First-principles data

Ga3Al3As5Sb (No. 8), +2% biaxial strain in the (001) plane by r2SCAN meta-GGA → hole eff. mass (directional harmonic avg.) 0.176 m_e, E_strain 9.050 meV per atom, average in-plane normal stress (+ tensile, − compressive) 2.987 GPa
PbZnNCl (No. 156) by PET-OMat-S+D3(BJ) (machine-learned potential) → lowest optical-branch frequency at the BZ center (negative for an imaginary mode) 45.70 cm⁻¹
K4FeBi2 (No. 20) by DFT (PBE) → unit-cell parameter a 6.218 angstrom, unit-cell edge length b 10.72 angstrom, c lattice constant 17.53 angstrom
In2YAl3N6 (No. 8), +1% biaxial strain in the (001) plane, other dimensions held by DFT (PBEsol) → calculated E_gap 1.42 eV
MnFe2Ni3 (No. 12) by MACE-MPA-0 (machine-learned potential) → E_form 0.02 eV per atom
Ni2WSn (No. 225) by DFT (PBEsol) → ρ 12.58 g/cm3, average distance from each atom to its closest neighbor 2.621 angstrom, unit-cell parameter a 6.053 angstrom, mean bond length between the W site and its 8 nearest neighbours 2.621 angstrom
mercury thiogallate (HgGa2S4) (No. 1) by DFT (PBEsol) (remark: doubtful) → hole eff. mass (directional harmonic avg.) 0.456 m_e
trirutile magnesium tantalate, +1.6% uniaxial strain along [001] by DFT (PBE) → calculated smallest direct gap 2.921 eV; vs measured: unstrained MgTa2O6 (P42/mnm): band gap 4.28 eV (absorption edge in optical transmission)